Calculated properties

Formula & Space group & System & measured & Method & Remark & Result \\
\hline
NaTi$_3$P$_4$(0001) & R$\bar{3}$m & - & - & r²SCAN & - & surface formation energy 0.74 J m-2 \\
Rb$_2$NaScF$_6$ doped with trivalent chromium at an applied pressure of 3 GPa & - & - & - & embedded-cluster CASCI(3,5) on r²SCAN orbitals & - & position of the ²E level 1.968 eV; ⁴T_2 absorption band maximum 1.754 eV; emission transition energy 1.409 eV \\
Li$_3$B$_8$N$_9$ & Cm & - & - & r²SCAN+rVV10 & - & E$_f$ -1.20 eV/atom \\
ZnTiN$_2$ & Pmc2$_1$ & - & - & HSE & - & calculated electronic band gap 3.45 eV \\
Ge, doped with 10^20.11 cm⁻³ Ga, grown at 720 °C & - & - & - & our DFT code (r²SCAN) & in holes, at the solubility limit & log10 of the doping limit in cm⁻³ 20.83 \\
Si$_2$O$_3$S & Ima2 & start: r²SCAN & - & G0W0@r²SCAN & - & minimum direct gap from r²SCAN-based G₀W₀ 7.87 eV; ΔE$_g$ (direct minus fundamental, G0W0 from r²SCAN) 0.04 eV \\
Ra$_2$PdAu & P2$_1$/m & no spin & - & r²SCAN & - & density ρ 9.04 g/cc; E$_{coh}$ 3.21 eV/atom; DOS at E$_F$ 0.525 per eV per atom \\
AlSi38BC38N2 & Pm & Sc on Si's site & - & r²SCAN, against HSE06's band edges & - & defect acceptor level above the valence band edge 0.60 eV; trap depth of the deepest defect level, relative to the nearest band edge 0.60 eV \\
10^17.5 cm⁻³ Si in AlGaN with 89.5% Al, grown at 1300 °C and Δμ(N) = −1 eV & - & - & - & VASP (PBEsol, Makov-Payne) & - & log10 of the free electron concentration in cm⁻³ 17.28; log10 fixed negative charge concentration (cm⁻³) 16.7; supersaturation of the n-type dopant -0.936 eV \\
0.155% Y-doped Al with 60 nm grains and Σ5(310) GBs & - & - & - & GGA-PBE & - & segregation energy ΔE$_{seg}$ -1.41 eV \\
ZrWTc$_2$ & Fm$\bar{3}$m & - & - & r²SCAN+rVV10 & - & density ρ 12.20 g/cc; decomposition energy (negative if stable) -49 meV atom⁻¹; E$_{coh}$ 7.23 eV/atom; DOS at E$_F$ 0.28 per eV per atom \\
orthorhombic Ca$_3$AsN & - & - & - & r²SCAN & - & magnetic moment 0.00 μB per atom \\
ZrIr5AuAl3 & P4/mmm & (113) surface & - & r²SCAN & - & surface formation energy 2.38 J m-2 \\
Cs$_2$Th(AsO$_4$)$_2$ & I4$_1$/amd & - & - & r²SCAN & - & magnetic moment 0.00 μB per atom \\
ZrSnSe$_3$ & Pnma & - & band gap 1.07 eV (orthorhombic needle-like phase, powder, diffuse reflectance) & HSE & - & calculated electronic band gap 1.19 eV \\
450 °C-annealed ZnTe with a MgTe content of 30% and lithium doping of 10^18.3 cm⁻³ (growth conditions: 1000 °C, anion share 0.75, 10^0 bar hydrogen) & - & - & - & VASP (PBEsol with hybrid band edges) & - & acceptor transition level relative to the VBM 0.0935 eV; supersaturation of the dopant -0.584 eV \\
LiCu$_3$Ge$_2$O$_6$ & C2/m & - & - & r²SCAN & - & volume 10.4 A^3/atom \\
ZnTe containing 10^19.7 Li atoms/cm³, grown at 1000 °C and anion richness 0.9 (0 = anion-poor, 1 = anion-rich) & - & - & - & our DFT code (r²SCAN) & - & log10 of the p-type carrier density in 1/cm³ 19.74; acceptor transition level relative to the VBM 0.0447 eV; log10(compensating charge concentration [cm^-3]) 16.9; log10 of the solubility limit in cm⁻³ 20.71; supersaturation of the dopant -0.405 eV \\
TiN gate on the HfO$_2$/SiO$_2$ dielectric bilayer (2.1 nm/0.4 nm) with 3 O-plane and 4 contact-plane sites unoccupied and a cap plane containing 2 aluminum and 1 zirconium atoms & - & - & - & PBEsol rigid separation & - & ideal work of separation 7.73 J m-2 \\
solid solution of 17 mol% WSe$_2$ in WS$_2$, Nb-doped at a level of 10^20.58 cm⁻³, after growth at 1100 °C with anion share 0.9 & - & - & - & VASP (PBEsol with hybrid band edges) & an upper limit & log10(compensating charge concentration [cm^-3]) 12 \\
InSnF$_3$ & Pnma & - & - & optB86b-vdW & - & E$_f$ -2.04 eV/atom \\
Na$_3$LuCl$_6$ & P2$_1$/c & - & - & r²SCAN+rVV10 & - & E$_f$ -2.35 eV/atom \\
MgAl2Te4 & R-3m & - & - & r²SCAN+rVV10 & - & density ρ 4.53 g/cc; decomposition energy (negative if stable) 31 meV atom⁻¹; E$_{coh}$ 3.42 eV/atom \\
TaO(PO4) & P4/nmm & - & - & GGA-PBEsol & - & E$_f$ -2.63 eV/atom \\